Formula; Symmetry; System; observed; Method; Remark; Result
Ba₂GaSe; P2₁/m, #11; -; -; OFR2; -; density of states within about 0.4 eV of the Fermi level 0.601 states/eV per atom
MgNi; P6₃/mmc, #194; neutral vacant nickel site, 36 atoms per supercell; -; PBEsol; -; density of states within about 0.4 eV of the Fermi level 0.736 states/eV per atom
Ti₂Pd₂Ag; P4/mbm, #127; (100) facet, 7.4 Å thick film; -; HSE06; doubtful: it includes the strain energy of another functional's geometry; surface energy 1.96 J/m2
Ca₂RuGa; R3m, #160; -; -; PBEsol; -; density of states within about 0.4 eV of the Fermi level 0.672 states/eV per atom
MgYPt₂; Fm-3m, #225; -; -; HSE06; doubtful: it includes the strain energy of another functional's geometry; formation energy -1.12 eV/atom
SnSi₄C; Imm2, #44; neutral vacant silicon site (site 2 of 4), 30 atoms per supercell; -; r2SCAN; -; "mean outward shift of the defect site's first shell of neighbours -0.307 Å; largest shift of a host atom 0.476 Å"
WMo₂AlN₄; P3m1, #156; -; -; r2SCAN; -; density of states within about 0.4 eV of the Fermi level 0.540 states/eV per atom
VCrFeSi; F-43m, #216; neutral silicon-on-chromium antisite defect, 32 atoms per supercell; -; MS-B86bl; doubtful; net spin moment of the cell 3.993 μB
Zr₂MoRh; Fm-3m, #225; (110) facet, 9.2 Å thick film; -; PBEsol; -; theoretical band gap 0.00 eV
TmIn3; Pm-3m; (111) surface, 5.3 Å film; -; PBEsol; -; "mean distance to the nearest neighbour 3.056 Å; distance between the film's outermost nuclei 2.798 Å; shortest distance between two atoms 3.036 Å"
CoTe; P4/nmm, #129; gold dopant on a cobalt site, 1 out of 16; -; rVV10; -; substitution energy 0.73 eV
MgV₂O₄; I4₁/amd, #141; manganese dopant on a vanadium site, 1 out of 8; -; HSE06; not the ground state; "net spin moment of the cell 18 μB; largest spin moment on one atom 3.678 μB"
Ti2VSn; -; (110) film, about 12 Å thick (on the ordered crystal's own axes), with Si for the outermost Sn; -; BEEF-vdW; doubtful: the cells may be in different spin or electronic states, so their differences needn't come from the stated change; work function 4.31 eV
Au2Cu; I4/mmm; -; -; r2SCAN+rVV10; -; "density of states within about 0.2 eV of the Fermi level 0.256 states/eV per atom; mean Fermi velocity 11.07 10⁵ m/s"
Au₂Zn₃Sn₂; P6₃/mmc, #194; -; -; PBEsol; -; density of states within about 0.4 eV of the Fermi level 0.325 states/eV per atom
MnCo₄; I4/m, #87; (110) facet, 11.6 Å thick film; -; r2SCAN+rVV10; -; "density of states within about 0.2 eV of the Fermi level 0.727 states/eV per atom; spin polarisation near the Fermi level -58.73 %; largest spin moment on one atom 3.539 μB"
PdBiAs; P2₁3, #198; (001) facet, 9.5 Å thick film; -; r2SCAN; -; surface energy 0.57 J/m2
Rb₂ReFCl₅; I4mm, #107; neutral vacant fluorine site, 36 atoms per supercell; -; PBEsol; doubtful: two programs disagree under PBEsol; largest spin moment on one atom 2.405 μB
Ni₂GaO₄; I4₁/amd, #141; aluminum dopant on a gallium site, 1 out of 4; -; PBEsol; -; "density of states within about 0.4 eV of the Fermi level 0.482 states/eV per atom; spin polarisation near the Fermi level 84.25 %; net spin moment of the cell 12 μB; largest spin moment on one atom 1.184 μB"
M-GdNbO₄; -; tellurium dopant on a niobium site, 1 out of 4; undoped GdNbO4 (monoclinic fergusonite, C2/c): band gap 4.93 eV (powder, UV-vis diffuse reflectance); HSE06; -; "theoretical widest gap near the Fermi level 2.044 eV; theoretical gap between filled and empty levels 1.323 eV; net spin moment of the cell 27 μB; largest spin moment on one atom 6.843 μB"
Bi₂InO₄F; C2/m, #12; neutral vacant oxygen site (4-fold site), 24 atoms per supercell; -; PBEsol0+SOC; -; "theoretical widest gap near the Fermi level 2.470 eV; theoretical gap between filled and empty levels 2.470 eV"
Ti₄Co₄Cu₄Ga₂AlIn; I-42m, #121; -; -; PBEsol; -; theoretical band gap 0.00 eV
FeNi₂; -; (001)-oriented film, ~9 Å thick, outermost Fe replaced by Co; -; PBEsol; -; "density of states within about 0.2 eV of the Fermi level 1.153 states/eV per atom; spin polarisation near the Fermi level -68.43 %; largest spin moment on one atom 2.724 μB"
CaPtIn₅; P4/mmm, #123; cadmium dopant on an indium site (11-fold site), 1 out of 20; -; PBEsol; -; substitution energy 0.09 eV